First-principles data

- LiSbS<sub>2</sub> (space group C2/c, no. 15), +1.6% uniaxial strain parallel to [010]: r²SCAN+D3(BJ) cell volume per atom 20.7 Å³/atom
- InAu (space group P3m1, no. 156), -3% biaxial strain parallel to (0001): DFT (PBE) cell parameter a 3.494 angstrom, c 25.51 angstrom, volumetric mass density 11.51 g/cm3, avg. NN distance r<sub>NN</sub> 2.892 angstrom, distance from gold to the closest atom in its first coordination shell 2.810 angstrom, longest Au–X distance (X = first-shell neighbor) 2.888 angstrom
- Re<sub>2</sub>ZrHfSi<sub>2</sub> (space group Pm, no. 6): DFT (PBE) cell volume per atom 16.0 Å³/atom
- cubic molybdenum(VI) fluoride: DFT-LDA cell volume per atom 16.6 Å³/atom [experiment: MoF6 (Pnma): volume = 14.16 Å³/atom (diffraction)]